Calculated properties

With r2SCAN, we obtain for HfRh6Ge3P (P-6m2) a calculated band gap of 0.00 eV.
Calculations on strontium trisulfide (Aea2) with HSE06 yield a calculated band gap of 2.13 eV.
Calculations on In2TeS4 (I-4) with HSE06 yield a calculated band gap of 0.50 eV.
Calculations on Mg2ZnS3 (Cc) with HSE06 yield a calculated band gap of 4.16 eV.
Calculations on spinel zinc gallate with HSE06 yield a calculated band gap of 4.40 eV.
With HSE06, we obtain for HgCdTe2 (R3m) a calculated band gap of 0.59 eV.
With HSE06, we obtain for Co2Sc2O3S2 (Imm2) a calculated band gap of 0.00 eV.
Calculations on dilead molybdate (C2/m) with r2SCAN yield a calculated band gap of 3.11 eV. When it is measured, the band gap is 4.25 eV (single crystal, optical absorption edge).
With HSE06, we obtain for Li2Cd3O4 (C2/m) a calculated band gap of 1.59 eV.
Calculations on tin(IV) sulfide (Fd-3m) with HSE06 yield a calculated band gap of 2.15 eV. As measured, SnS2 (P-3m1) has a band gap of 2.2 eV (n-type).
With HSE06, we obtain for strontium metasilicate (Pm-3m) a calculated band gap of 4.73 eV.
With HSE06, we obtain for InAsTe (Pnma) a calculated band gap of 0.76 eV.
With r2SCAN, we obtain for HfTa2AlC2 (P63/mmc) a calculated band gap of 0.00 eV.
Calculations on C4N4S3 (P21/m) with r2SCAN+rVV10 yield a calculated band gap of 2.40 eV.
Calculations on BaB2Se4 (Cccm) with HSE06 yield a calculated band gap of 2.54 eV.
With HSE06, we obtain for InAl(BO3)2 (R-3) a calculated band gap of 6.00 eV.